Rb3Nb5O14 (P31m, trigonal) by DFT-r2SCAN => volume per atom 15.1 Å³/atom
Sc2ZrRu (Imm2, orthorhombic) by DFT-r2SCAN => volume per atom 20.4 Å³/atom
V3ZnC2 (P6_3/mmc, hexagonal) by DFT-r2SCAN => volume per atom 10.9 Å³/atom
Ca3Ga2Ge3 (Cmcm) by DFT-r2SCAN => volume per atom 23.0 Å³/atom
α-Na3PO4 (P-421c) by DFT-r2SCAN => volume per atom 12.2 Å³/atom
YMg6Zn6 (Immm, orthorhombic) by DFT-r2SCAN => volume per atom 18.2 Å³/atom
AgBiPdSe3 (P2_12_12_1, orthorhombic) by r²SCAN+rVV10 => volume per atom 23.5 Å³/atom
LaMgSi (Pnma, orthorhombic) by DFT-r2SCAN => volume per atom 24.4 Å³/atom
CeHBr2 (R3m) by r²SCAN+rVV10 => volume per atom 24.6 Å³/atom
SrPtGe2Si (I4mm) by DFT-r2SCAN => volume per atom 19.8 Å³/atom
Nb2NiP (P21/m) by DFT-r2SCAN => volume per atom 14.4 Å³/atom
Ba2Mg6ZnAl (R-3m, rhombohedral) by DFT-r2SCAN => volume per atom 29.3 Å³/atom
eskolaite (Cr2O3) by r²SCAN+U => volume per atom 9.7 Å³/atom [measured: volume = 9.64 Å³/atom (diffraction)]
MgPaI6 (C2/m, monoclinic) by r²SCAN+rVV10 => volume per atom 40.5 Å³/atom
V2Rh5Pt (Amm2, orthorhombic) by DFT-r2SCAN => volume per atom 13.6 Å³/atom
Ni13Pt2 (P-1, triclinic) by DFT-r2SCAN => volume per atom 11.7 Å³/atom
Tl2S5 (P212121) by r²SCAN+rVV10 => volume per atom 25.7 Å³/atom [measured: volume = 25.97 Å³/atom (diffraction)]
Mg3SnTe4 (I-42m, tetragonal) by r²SCAN+rVV10 => volume per atom 36.1 Å³/atom
La2Sb2O7 (P1, triclinic) by DFT-r2SCAN => volume per atom 15.1 Å³/atom
Tl4U3PuSe8 (R-3m, rhombohedral) by r²SCAN+rVV10 => volume per atom 30.0 Å³/atom
AgPd2Te3 (P-3m1, trigonal) by DFT-r2SCAN => volume per atom 24.3 Å³/atom
KNa2Sn2I7 (Imm2, orthorhombic) by r²SCAN+rVV10 => volume per atom 40.8 Å³/atom
ZrNi2Zn20 (Fd-3m, cubic) by DFT-r2SCAN => volume per atom 14.0 Å³/atom
ScNb2Co9 (R-3m, rhombohedral) by DFT-r2SCAN => volume per atom 12.9 Å³/atom